Simulation summary

HfNbAl4 (F-43m, no. 216) / DFT-PBEsol / resistivity ρ at 300 K: 20.5 micro-ohm cm
Ga4N3As (P3m1, no. 156), biaxially strained by +3% in the (10-10) plane, cell otherwise fixed / DFT-r2SCAN / resistivity ρ at 300 K: 28.3 micro-ohm cm
Pt3Sn (P6_3/mmc, no. 194), at the lattice parameters of Ni3Sn / DFT-PBEsol / resistivity ρ at 300 K: 7.8 micro-ohm cm [experiment: Pt3Sn (Pm-3m): resistivity = 162 μΩ cm (film, 60 nm, 295 K, DC transport on a Hall bar)]
Sr2IrPdN2 (Pmmm, no. 47) / DFT-r2SCAN (remark: doubtful) / resistivity ρ at 300 K: 4.7 micro-ohm cm
ZnAgCu (P3m1, no. 156) / DFT-PBEsol (remark: doubtful) / resistivity ρ at 300 K: 4.5 micro-ohm cm
PtIr2 (P-3m1, no. 164) / DFT-r2SCAN / resistivity ρ at 300 K: 7.9 micro-ohm cm
ScRh2Pt (P4/mmm, no. 123) / DFT-PBEsol / resistivity ρ at 300 K: 11.7 micro-ohm cm
Ti2RhN (R-3m, no. 166) / DFT-r2SCAN / resistivity ρ at 300 K: 37.5 micro-ohm cm
IrAl3 (Cmcm, no. 63) / DFT-r2SCAN / resistivity ρ at 300 K: 15.4 micro-ohm cm
HfTaW2Mo4 (P4/mmm, no. 123) / DFT-PBEsol / resistivity ρ at 300 K: 5.0 micro-ohm cm
PdInSn (P6_3mc, no. 186) / DFT-PBEsol / resistivity ρ at 300 K: 13.8 micro-ohm cm
Zr4CSb2P (P-3m1) / DFT-r2SCAN / resistivity ρ at 300 K: 61.3 micro-ohm cm